DFT results

crystal; symmetry; system; functional; remark; result; measured
MgCa₄O₅ (magnesium calcium oxide); I4/m, No. 87; -; DFT-HSE06; -; computed VBM–CBM gap 5.69 eV; -
Ga₂GeSe; I4̄2d, No. 122; -; MS-PBEl; -; harmonic average of the effective mass of holes over crystal directions 0.085 m_e; -
intermetallic TiRhNi₂; I4/mmm, No. 139; -; DFT-r2SCAN; -; magnetic moment per atom 0.27 μB/atom; -
intermetallic Rh₂CuAl; P4/mmm, No. 123; -; RPA@r²SCAN; -; E_f -0.52 eV/atom; -
Sc₆Zn₂CO; Fm3̄m, No. 225; -; AM05; doubtful: the cell and its end members may not have kept one structure; Sc₃ZnO–Sc₃ZnC mixing energy (Pm3̄m endmembers as reference) -32.95 meV/atom; -
platinum monosulfide; P4₂/mmc, No. 131; biaxial ε∥ = -2.4%, (110) plane; SCAN+rVV10; -; "elastic strain energy 10.83 meV/atom; average in-plane stress (tensile positive) -3.982 GPa"; -
Nb₂Ru₆B (niobium ruthenium boride); Fm3̄m, No. 225; -; WC; -; cell volume per atom 13.6 Å3/atom; -
Ta3Cu2; I4/mmm; -; SevenNet-0 (machine-learned potential); -; bulk modulus K 201 GPa; -
intermetallic SrPd₇; Fm3̄m, No. 225; using the CaPd₇ cell parameters; DFT-r2SCAN; -; "total EPC strength λ 0.280; electron mean free path at 300 K 6.743 nm"; -
Ba2GaTe4; P21/m; -; PET-OMat-S (machine-learned potential); -; "shear modulus (VRH average) 13.03 GPa; E_Hill 32.99 GPa; highest Γ-point phonon frequency of the simulation cell 208.8 cm⁻¹; VRH Poisson's ratio 0.266; longitudinal wave speed cL in a polycrystal 2.771 km/s; transverse elastic wave velocity in the polycrystal 1.564 km/s"; -
ordered MgHf₀.₅Zr₀.₅N₂; P2/m, No. 10; -; PET-OMat-S (machine-learned potential); -; bulk modulus K 176 GPa; -
C40 vanadium disilicide; P6₂22, No. 180; under uniaxial strain of +1.2% in the [112̄0] direction; DFT-PBEsol; -; lowest ω_opt(Γ) (< 0 if imaginary) 155.8 cm⁻¹; -
BaP₃ (barium phosphide); P2₁/c, No. 14; -; DFT-r2SCAN; -; E_f -0.83 eV/atom; -
intermetallic CrMoPd₈; P4/m, No. 83; -; PET-OMat-S (machine-learned potential); not the ground state; bulk modulus K 163 GPa; -
CdAc2O4; I4/mmm; -; N12; -; cell volume per atom 16.5 Å3/atom; -
HgGaSbTe; R3m, No. 160; -; DFT-r2SCAN; -; E_f -0.21 eV/atom; -
Ga3AlSb2As2; Amm2; -; DFT-PBEsol; -; cell volume per atom 25.6 Å3/atom; -
scandium dioxide; Immm, No. 71; -; DFT-PBEsol; -; cell volume per atom 10.8 Å3/atom; -
ordered Mg₀.₂₅Hg₀.₃₇₅Zn₀.₃₇₅Se; P3m1, No. 156; -; optB88-vdW; doubtful: the gap is so narrow that the bands may be crossed or inverted; computed VBM–CBM gap 0.02 eV; -
Cd2SnSiAs4; I-42m; -; DFT-HSE06; without LO-TO splitting; ω_max(Γ) 399 cm⁻¹; -
Ti₂CdC (titanium cadmium carbide); P6₃/mmc, No. 194; -; PET-MAD-S 1.6 (machine-learned potential); -; E_f -0.67 eV/atom; -
hexagonal gallium(III) phosphide; -; (112̄0)-plane biaxial strain: +3%, cell clamped out of plane; DFT-HSE06; -; computed minimum vertical band gap 2.055 eV; GaP (P63mc): band gap = 2.19 eV (nanostructure, film, 10 K, photoluminescence excitation)
Ba2Pd2Si3Ge3; C2; -; DFT-r2SCAN; -; E_f -0.53 eV/atom; -
intermetallic MgTiCuZn; F4̄3m, No. 216; biaxial ε∥ = +1%, (110) plane; SevenNet-l3i5 (machine-learned potential); without LO-TO splitting; ω_max(Γ) 267 cm⁻¹; -
Sc2PN; P4/mmm; at 1.5 GPa; PET-OMat-S (machine-learned potential); -; lowest ω_opt(Γ) (< 0 if imaginary) -224.1 cm⁻¹; -
D019 Ti₃In; P6₃/mmc, No. 194; -; DFT-PBEsol; without LO-TO splitting; ω_max(Γ) 267 cm⁻¹; -
Ba₂Y₂O₅ (barium yttrium oxide); C2/m, No. 12; -; DFT-PBEsol; without LO-TO splitting; ω_max(Γ) 504 cm⁻¹; -
SrZnSi2N4; I-4; -; WC; -; E_f -1.17 eV/atom; -
ordered PtS₀.₇₅Se₁.₂₅; P3m1, No. 156; biaxial ε∥ = +2%, (0001) plane; HSE06+D3(BJ); -; "density of electronic states g(E) within roughly 0.4 eV on either side of the Fermi level 0.176 states/eV per atom; elastic strain energy 10.81 meV/atom; average in-plane stress (tensile positive) 4.718 GPa"; -
Sc₂ZnSb (scandium zinc antimonide); Amm2, No. 38; using the Y₂ZnSb cell parameters; LDA (VWN); -; "density of electronic states g(E) within roughly 0.2 eV on either side of the Fermi level 0.951 states/eV per atom; ⟨vF⟩ 2.634 10⁵ m/s"; -
ordered Sc₀.₅In₀.₅N; R3m, No. 160; under uniaxial strain of +0.75% in the [0001] direction; DFT-HSE06; -; computed VBM–CBM gap 2.20 eV; -
copper(II) oxide; P4₂/mmc, No. 131; under uniaxial strain of +1.2% in the [001] direction; SCAN; -; computed VBM–CBM gap 0.00 eV; -